Calculated properties

crystal; space group; method; remark; mean atomic volume [Å^3/atom]; expt.
CsCl-type RuZr; -; DFT (PBE); -; 17.5; volume = 17.21 Å³/atom (diffraction)
Cs₂Ge₃Se₈Zn; #19; B3LYP; it relaxed far from the starting structure; 36.7; volume = 30.14 Å³/atom (293 K, diffraction)
Heusler AlPd₂Zr; -; DFT (PBE); -; 16.9; -
stephanite (Ag₅S₄Sb); -; vdW-DF3-opt2; -; 20.6; volume = 20.80 Å³/atom (diffraction)
K₂Se₆Sn₂Zn; #130; DFT-LDA; -; 27.5; volume = 29.55 Å³/atom (293 K, diffraction)
Hg₃Se₄Tl₂; #15; r2SCAN+D4; -; 28.4; volume = 27.26 Å³/atom (293 K, diffraction)
CrB-type HfPt; -; AM05; -; 18.2; HfPt (Pm-3m): volume = 16.85 Å³/atom (diffraction)
Ga₃Sc₅; #193; rVV10; -; 21.1; -